According to r2SCAN, Ca2YCu2Al7 (space group R-3m) has a Ca 3d contribution to N(EF) in states per eV per Ca atom of 0.42, an Y 4d contribution to N(EF) in states per eV per Y atom of 0.66, a Cu 3d contribution to N(EF) in states per eV per Cu atom of 0.070 and an Al 3p contribution to N(EF) in states per eV per Al atom of 0.27.
When FePO4 (P3121) is measured, the bulk modulus is 24.2 GPa (high-pressure neutron powder diffraction). At the r2SCAN+U level, monoclinic ferric orthophosphate shows a normalized volume derivative of the magnetic moment, (V/M)(dM/dV) of 0.03 and a modulus of hydrostatic compression of 47.1 GPa.